When BaSi₆N₈ in Imm2, orthorhombic is calculated with DFT-r2SCAN (remark: signs depend on the cell's orientation), the ionic contribution to the electro-optic coefficient r33 is -0.16 pm/V.
In experiments on PbCu2O2 (C2/c), the band gap is 1.7 eV (powder, optical measurement). We ran G₀W₀@PBE on PbCu₂O₂ in C2/c, monoclinic (at the r2SCAN geometry) and found that its calculated energy gap is 1.47 eV.
We ran r²SCAN+rVV10 shifted to the HSE06 gap on LiAu₂F₈ in C2/m, monoclinic and found that its index of refraction n for 589 nm light is 1.20.
When a W₂C(010)/ErAuSn(110) junction is calculated with r²SCAN+rVV10, the d_min (film–substrate) is 2.30 angstrom and the interface dipole potential step ΔV is 0.48 eV.
When the 193Ir Mössbauer resonance in Ni₅IrSe₁₂ in C2/m, monoclinic is calculated with r²SCAN+rVV10, the quadrupole splitting (QS) at the Ir site is 1.94 mm/s, the V_zz(Ir) is 12.6 ×10²¹ V/m² and the electric field gradient asymmetry η at the iridium nucleus is 0.01.
We ran G₀W₀@PBE on KAg2SbS4 in I-42m (on the r2SCAN+rVV10 structure) and found that its calculated minimum direct band gap is 2.29 eV.
When RbAuH in Cmmm, orthorhombic is calculated with r²SCAN+rVV10, the absolute value of eQV_zz/h at the gold nucleus is 1220 MHz and the highest ν_NQR(Au) is 611 MHz.
When the 193Ir Mössbauer resonance in BaIrAs₂ in Cmcm, orthorhombic is calculated with DFT-r2SCAN, the quadrupole splitting (QS) at the Ir site is 1.07 mm/s, the V_zz(Ir) is 6.63 ×10²¹ V/m² and the electric field gradient asymmetry η at the iridium nucleus is 0.54.
We ran DFT-r2SCAN on Cr3GaN in P-4m2 and found that its AFM ordering temperature (T_N) is 528 K, its MFA critical temperature T_c is 1240 K, its magnon bandwidth W is 330 meV and its maximum magnon propagation speed is 39 km s⁻¹.
We ran r²SCAN+rVV10 with HSE06 band edges on a S-for-Br substitution (S_Br) in WOBr₄ in I4, tetragonal and found that its (0/−) thermodynamic transition level above the valence band edge is 1.14 eV and its (0/−) thermodynamic transition level below the conduction band edge is 0.67 eV.
When electrons as charge carriers in MgZn₄S₅ in P3m1, trigonal is calculated with r²SCAN+SOC, the Seebeck coefficient at 600 K and a carrier concentration of 1e+18 cm⁻³ is -380 μV/K, the Seebeck coefficient at 600 K and a carrier concentration of 1e+19 cm⁻³ is -191 μV/K and the Seebeck coefficient at 600 K and a carrier concentration of 1e+20 cm⁻³ is -66 μV/K.
We ran r²SCAN+SOC on Sc₆FeS₂ in P-62m, hexagonal and found that its MAE per unit volume is -0.14 MJ/m³ and its magnetic anisotropy energy (MAE) is -0.14 meV per magnetic atom.
We ran r²SCAN+rVV10 on the 197Au Mössbauer resonance in Sr₂AuBi₂ in C2/m, monoclinic and found that its quadrupole splitting (QS) at the Au site is 2.71 mm/s, its V_zz(Au) is 25.2 ×10²¹ V/m² and its electric field gradient asymmetry η at the gold nucleus is 0.28.
We ran r²SCAN+rVV10 shifted to the HSE06 gap on TiS3 in Cmcm and found that its absorption coefficient at 589 nm from direct transitions is 10 per μm.
We ran DFT-HSE06 on the Sb 3d5/2 core level of In2SbAs in P-4m2 and found that its binding energy below the Fermi energy is 524.63 eV.
When SrAg₂SnSe₄ in I222, orthorhombic is calculated with r²SCAN+rVV10, the root mean square displacement (RMSD) of Sn along the crystallographic a axis at 298 K is 0.105 angstrom, the root-mean-square displacement of tin atoms along b at 298 K is 0.117 angstrom, the square root of the c-axis mean-square displacement (MSD) of Sn at 298 K is 0.111 angstrom, the root mean square displacement (RMSD) of Se along the crystallographic a axis at 298 K is 0.119 angstrom, the root-mean-square displacement of selenium atoms along b at 298 K is 0.124 angstrom and the square root of the c-axis mean-square displacement (MSD) of Se at 298 K is 0.133 angstrom.